Task: estimate the PBEsol result for LiAgCl₂ (space group R3̄m, no. 166) (remark: without LO-TO splitting).
Answer: top optical phonon 275 cm-1

Task: estimate the PET-OMat-S (machine-learned potential) result for Ni₃Pt₄Mn (space group P4mm, no. 99) (remark: without LO-TO splitting).
Answer: top optical phonon 231 cm-1

Q: What does LDA give for TiSi (titanium monosilicide) (space group Cmmm, no. 65) ((001) plane strained biaxially by +1.5%) (remark: without LO-TO splitting)?
A: The top optical phonon is 367 cm-1.

Task: estimate the RPBE+D3 result for zinc-blende aluminum monophosphide (3 GPa) (remark: without LO-TO splitting).
Answer: top optical phonon 452 cm-1
In the lab, AlP (F-43m) at ambient pressure shows a zone-centre TO phonon of 54.3 meV, or 438 cm⁻¹.

Q: What does PET-MAD-S 1.6 (machine-learned potential) give for HfTaC₂ (space group P6₃mc, no. 186) (remark: doubtful: it relaxed to a cell whose proportions differ from the given one's by over 8%; without LO-TO splitting)?
A: The top optical phonon is 750 cm-1.

Q: What does PBE give for Mg2PCl (space group R3m) (remark: without LO-TO splitting)?
A: The top optical phonon is 392 cm-1.

Task: estimate the PBE+D3 result for rock-salt potassium fluoride (remark: without LO-TO splitting).
Answer: top optical phonon 176 cm-1
In the lab, it shows a highest zone-centre phonon of 185.8 cm⁻¹.

Q: What does r2SCAN give for BeO (beryllium monoxide) (space group P4₂/mnm, no. 136) (+2% (001) biaxial strain, out-of-plane dimension fixed) (remark: without LO-TO splitting)?
A: The top optical phonon is 973 cm-1.
As measured, unstrained BeO (bromellite, P63mc) has a highest zone-centre phonon of 1097 cm⁻¹ (Raman).